## Pt$_{3}$CuNiAl$_{3}$ in No. 107, biaxial ε$_{∥}$ = +1%, (100) plane
DFT (PBEsol) results
volume per atom: 14.0 Å³ per atom

## MgBi$_{2}$O$_{6}$ in No. 162
DFT (PBEsol) results
volume per atom: 13.0 Å³ per atom

## Pb2Zn2SeTe3 in P-4m2
DFT (PBEsol) results
volume per atom: 33.6 Å³ per atom

## Fe$_{2}$AlB$_{2}$ in No. 65
CHGNet 0.3.0 (machine-learned potential) results
volume per atom: 9.1 Å³ per atom
observed: volume = 9.28 Å³/atom (diffraction)

## manganese monogermanide in No. 191, magnetic moments reversed on every other (0001) plane
r2SCAN+rVV10 results
volume per atom: 15.0 Å³ per atom

## cubic titanium(IV) sulfide, biaxial ε$_{∥}$ = +2%, (110) plane
DFT (PBEsol) results
volume per atom: 19.0 Å³ per atom
observed: unstrained TiS2 (C2/m): volume = 39.12 Å³/atom (diffraction)

## RuIn$_{3}$ in No. 136, uniaxial [100] strain of +1%
HSE06 hybrid DFT results
volume per atom: 22.4 Å³ per atom

## CsGeO6Cl in P312, +1.6% uniaxial strain along [11-20]
HSE06 hybrid DFT results
volume per atom: 14.7 Å³ per atom

## Rb2TlAlCl6 in P4/mmm
DFT (PBEsol) results
volume per atom: 30.4 Å³ per atom

## Ni2C in P42/mnm
MACE-MPA-0 (machine-learned potential) results
volume per atom: 9.4 Å³ per atom

## ZrNbSe4 in P2/m, -1.5% uniaxial strain along [001]
r2SCAN+rVV10 results
volume per atom: 23.5 Å³ per atom

## VTaS4 in P2/c
HISS results
volume per atom: 18.6 Å³ per atom

## silicon in No. 221, initial space group: Pm-3m
GFN1-xTB (tight binding) results
volume per atom: 17.4 Å³ per atom
observed: Si (Fd-3m): volume = 20.02 Å³/atom (diffraction)

## chromium sulfide chloride in No. 156, P = 6 GPa
DFT-LDA results
volume per atom: 16.1 Å³ per atom

## ordered W$_{0.75}$Mo$_{0.25}$O$_{3}$ in No. 25, P = 8 GPa
r2SCAN meta-GGA results
volume per atom: 13.4 Å³ per atom

## PbCd$_{2}$HgSe$_{4}$ in No. 40
DFT (PBEsol) results
volume per atom: 30.9 Å³ per atom

## fcc Ar in Fm-3m
rVV10 results
volume per atom: 34.3 Å³ per atom

## ordered W$_{0.5}$Mo$_{0.5}$N in No. 187
TM results
volume per atom: 10.2 Å³ per atom

## Ca$_{2}$HgO$_{3}$ in No. 71
HSE06 hybrid DFT results
volume per atom: 13.9 Å³ per atom

## SnGe$_{2}$SiSe$_{8}$ in No. 81, biaxial ε$_{∥}$ = +1%, (100) plane
DFT (PBEsol) results
volume per atom: 27.9 Å³ per atom

## FeCo$_{8}$ in No. 139, uniaxial [100] strain of -0.8%
PET-OMat-S (machine-learned potential) results
volume per atom: 10.9 Å³ per atom

## wurtzstannite Cu$_{2}$HgGeS$_{4}$, P = 8 GPa
HSE06 hybrid DFT results
volume per atom: 18.4 Å³ per atom
observed: Cu2HgGeS4 (I-42m) at ambient pressure: volume = 19.84 Å³/atom (diffraction)

## LaSc$_{3}$As$_{4}$Se$_{4}$ in No. 6
PET-MAD-S 1.6 (machine-learned potential) results
volume per atom: 21.5 Å³ per atom

## Ti8NiHg3 in P4/mmm
DFT (PBEsol) results
volume per atom: 16.7 Å³ per atom